According to r2SCAN-L, CoNi (space group R-3m) (at 9 GPa) has a density of states within about 0.2 eV of the Fermi energy of 1.029 states/eV per atom, a Fermi-surface average of vF of 3.588 10⁵ m/s, a spin polarization near the Fermi level of -72.30 % and a largest single-site spin moment (m_max) of 1.702 Bohr magnetons. When CoNi (alloy, Fm-3m) at ambient pressure is measured, the ordered moment is 1.8 μB (for Co, neutron diffuse scattering).

At the hybrid DFT (HSE06) level, Cu2Ge (space group Pnma) shows a density of states within about 0.4 eV of the Fermi energy of 0.239 states/eV per atom.

According to hybrid DFT (HSE06), B2 RuAl (space group Pm-3m) has a density of states within about 0.2 eV of the Fermi energy of 0.627 states/eV per atom and a Fermi-surface average of vF of 6.757 10⁵ m/s.

At the DFT (PBEsol) level, Fe7SrO12 (space group No. 204) shows a formation energy per atom of -1.5 eV/atom.

At the DFT (r2SCAN) level, In4NSb3 (space group No. 121) shows a volume per atom of 29 Å³ per atom.

According to PET-OMat-S (machine-learned potential), Al3GaBN5 (space group No. 8) has a volume per atom of 10 Å³ per atom.

At the HSE06+D3(BJ) level, C2CuN2Se2 (space group No. 12) shows a magnetization M of 0.1 μB/atom.

According to vdW-DF-cx, Sr2RuS4 (space group I4/mmm) has a volume per atom of 22 Å³ per atom.